First-principles data

Q: What does PBEsol give for PtNiGe (space group Amm2, orthorhombic)?
A: The near-Fermi-level density of states (DOS, window half-width ≈ 0.2 eV) is 0.268 states/eV per atom.

Q: What does PBE give for Sb2TiAlO6 (space group Pmm2, orthorhombic) (in the Sb2TiFeO6 lattice)?
A: The near-Fermi-level density of states (DOS, window half-width ≈ 0.2 eV) is 0.269 states/eV per atom, the spin polarization P close to the Fermi level is 57.80 % and the maximum local spin moment is 0.467 Bohr magnetons.

Q: What does PBE give for Fe2CoNiB4 (space group Pm, monoclinic) (biaxially strained by +2% in the (001) plane, cell otherwise fixed)?
A: The near-Fermi-level density of states (DOS, window half-width ≈ 0.2 eV) is 0.513 states/eV per atom, the spin polarization P close to the Fermi level is -53.98 %, the maximum local spin moment is 0.880 Bohr magnetons, the strain energy per atom is 12.71 meV per atom and the average of the two in-plane principal stresses (tension taken as positive) is 12.24 GPa.

Task: estimate the LDA result for Ti2VMoN4 (space group Cm, monoclinic) ((010)-plane biaxial strain: +3.6%).
Answer: near-Fermi-level density of states (DOS, window half-width ≈ 0.2 eV) 0.465 states/eV per atom

Q: What does rVV10 give for MnCoAl2 (space group P4/mmm, tetragonal)?
A: The near-Fermi-level density of states (DOS, window half-width ≈ 0.2 eV) is 0.647 states/eV per atom, the average vF is 3.194 10⁵ m/s, the spin polarization P close to the Fermi level is -62.22 % and the maximum local spin moment is 1.510 Bohr magnetons.

Task: estimate the LAK result for La2ScTiO6 (space group Fm-3m, cubic).
Answer: near-Fermi-level density of states (DOS, window half-width ≈ 0.2 eV) 0.490 states/eV per atom

Q: What does PBEsol give for 1T-palladium diselenide (space group P-3m1, trigonal)?
A: The near-Fermi-level density of states (DOS, window half-width ≈ 0.2 eV) is 0.425 states/eV per atom and the average vF is 5.231 10⁵ m/s.

Task: estimate the AM05 result for VMoN2 (space group P4/mmm, tetragonal) (in the HfMoN2 lattice).
Answer: near-Fermi-level density of states (DOS, window half-width ≈ 0.2 eV) 0.997 states/eV per atom, average vF 3.190 10⁵ m/s, spin polarization P close to the Fermi level 25.33 % and maximum local spin moment 1.048 Bohr magnetons

Q: What does r2SCAN give for BiInNi2O6 (space group R3, rhombohedral)?
A: The near-Fermi-level density of states (DOS, window half-width ≈ 0.2 eV) is 0.436 states/eV per atom.

Q: What does PBEsol give for MnVBi2Br2 (space group Pm, monoclinic) (remark: not the ground state)?
A: The near-Fermi-level density of states (DOS, window half-width ≈ 0.2 eV) is 0.666 states/eV per atom, the spin polarization P close to the Fermi level is 10.49 % and the maximum local spin moment is 3.849 Bohr magnetons.

Q: What does PBE give for InGaNSb (space group R3m)?
A: The near-Fermi-level density of states (DOS, window half-width ≈ 0.2 eV) is 0.242 states/eV per atom, the average vF is 4.361 10⁵ m/s, the Drude plasma frequency for light polarized along c is 1.921 eV, the ρ0λ averaged over transport directions is 36.85 10⁻¹⁶ Ω m², the in-plane ρλ product is 30.37 10⁻¹⁶ Ω m² and the c-axis resistivity scaling figure of merit (ρ0λ) is 64.31 10⁻¹⁶ Ω m².

Task: estimate the LAK result for Fe2CoNi (space group Pmmm, orthorhombic) (uniaxially strained by +0.5% along [010]).
Answer: near-Fermi-level density of states (DOS, window half-width ≈ 0.2 eV) 0.777 states/eV per atom, average vF 3.546 10⁵ m/s, spin polarization P close to the Fermi level -68.29 % and maximum local spin moment 2.891 Bohr magnetons

Task: estimate the WC result for Ta3W3N4 (space group P4mm, tetragonal) (uniaxially strained by +1.5% along [001]).
Answer: near-Fermi-level density of states (DOS, window half-width ≈ 0.2 eV) 0.267 states/eV per atom

Q: What does r2SCAN give for Hf6ReGa2 (space group P-62m, hexagonal)?
A: The near-Fermi-level density of states (DOS, window half-width ≈ 0.2 eV) is 0.955 states/eV per atom.

Task: estimate the revTPSS result for CuNi2AgAl4 (space group P4/mmm, tetragonal).
Answer: near-Fermi-level density of states (DOS, window half-width ≈ 0.2 eV) 0.224 states/eV per atom

Task: estimate the PBEsol result for siderite (iron carbonate) (shear strain of +6.75% between the [1-100] and [0001] directions).
Answer: near-Fermi-level density of states (DOS, window half-width ≈ 0.2 eV) 0.876 states/eV per atom, spin polarization P close to the Fermi level -100 %, maximum local spin moment 3.586 Bohr magnetons, strain energy per atom 6.201 meV per atom and τ_shear 3.170 GPa
Measurements on unstrained FeCO3 (calcite type, R-3c) find an ordered moment of 5 μB (for Fe, neutron diffraction).

Task: estimate the PBE result for ordered Hf0.75Ti0.25N (space group Pmm2, orthorhombic) (-2.25% [001] uniaxial strain, lateral dimensions fixed) (remark: doubtful).
Answer: near-Fermi-level density of states (DOS, window half-width ≈ 0.2 eV) 0.295 states/eV per atom

Task: estimate the LDA (VWN) result for B2NP (space group P-3m1, trigonal).
Answer: near-Fermi-level density of states (DOS, window half-width ≈ 0.2 eV) 0.288 states/eV per atom and average vF 9.628 10⁵ m/s

Task: estimate the PBEsol result for beta-MnO2 (space group P42/mnm) (-1.5% biaxial strain in the (100) plane, other dimensions held).
Answer: near-Fermi-level density of states (DOS, window half-width ≈ 0.2 eV) 0.232 states/eV per atom, maximum local spin moment 2.367 Bohr magnetons, strain energy per atom 6.862 meV per atom and average of the two in-plane principal stresses (tension taken as positive) -7.554 GPa
In experiments on unstrained MnO2 (rutile, P42/mnm), the ordered moment is 2.34 μB (for Mn, neutron scattering).

Q: What does LAK give for BaAl4 (space group I4/mmm)?
A: The near-Fermi-level density of states (DOS, window half-width ≈ 0.2 eV) is 0.236 states/eV per atom.

Task: estimate the PBEsol result for HfTaTi2Si4 (space group Pmm2) (at 9 GPa).
Answer: near-Fermi-level density of states (DOS, window half-width ≈ 0.2 eV) 0.546 states/eV per atom

Q: What does revPBE give for Ni2NBr (space group P3m1, trigonal)?
A: The near-Fermi-level density of states (DOS, window half-width ≈ 0.2 eV) is 1.084 states/eV per atom.

Q: What does PBE give for Ti4C3N (space group R-3m, rhombohedral)?
A: The near-Fermi-level density of states (DOS, window half-width ≈ 0.2 eV) is 0.208 states/eV per atom.

Q: What does PBE+D3 give for Sr2ZnBi2 (space group Ibam, orthorhombic) (uniaxially strained by +1.2% along [001]) (remark: doubtful)?
A: The near-Fermi-level density of states (DOS, window half-width ≈ 0.2 eV) is 0.101 states/eV per atom.

Q: What does WC give for cubic perovskite LaCuO3 (Pm-3m starting model)?
A: The near-Fermi-level density of states (DOS, window half-width ≈ 0.2 eV) is 0.226 states/eV per atom.

Q: What does PBE give for SnBi (space group Pm-3m, cubic) (remark: doubtful)?
A: The near-Fermi-level density of states (DOS, window half-width ≈ 0.2 eV) is 0.609 states/eV per atom.

Task: estimate the LDA result for ordered Al0.75In0.25 (space group Pm-3m, cubic) ((111)-plane biaxial strain: +0.75%).
Answer: near-Fermi-level density of states (DOS, window half-width ≈ 0.2 eV) 0.441 states/eV per atom, average vF 12.19 10⁵ m/s, strain energy per atom 0.485 meV per atom and average of the two in-plane principal stresses (tension taken as positive) 0.492 GPa

Task: estimate the r2SCAN result for Ni (nickel) (space group I4/mmm, tetragonal) (under 8 GPa pressure).
Answer: near-Fermi-level density of states (DOS, window half-width ≈ 0.2 eV) 1.014 states/eV per atom, average vF 4.189 10⁵ m/s, spin polarization P close to the Fermi level -71.77 % and maximum local spin moment 0.631 Bohr magnetons
As measured, Ni (Fm-3m) at ambient pressure has an ordered moment of 0.6 μB (for Ni, reduced to saturation at 0 K).

Task: estimate the optB88-vdW result for MoCoSi4 (space group R-3m) (at 1.5 GPa).
Answer: near-Fermi-level density of states (DOS, window half-width ≈ 0.2 eV) 0.426 states/eV per atom

Task: estimate the PBE result for TiPtSiGe (space group Pmn21, orthorhombic) (+3% [100] uniaxial strain, lateral dimensions fixed) (remark: doubtful: the average over energy may be far from the value at the Fermi level itself, and can even change the other way).
Answer: near-Fermi-level density of states (DOS, window half-width ≈ 0.2 eV) 0.417 states/eV per atom

Task: estimate the r2SCAN result for Cs2AuBiI6 (space group P4/mmm) (on the lattice of Cs2AuInI6) (remark: doubtful).
Answer: near-Fermi-level density of states (DOS, window half-width ≈ 0.2 eV) 0.144 states/eV per atom

Q: What does PBE give for TaW (space group Cmmm, orthorhombic)?
A: The near-Fermi-level density of states (DOS, window half-width ≈ 0.2 eV) is 0.758 states/eV per atom and the average vF is 6.265 10⁵ m/s.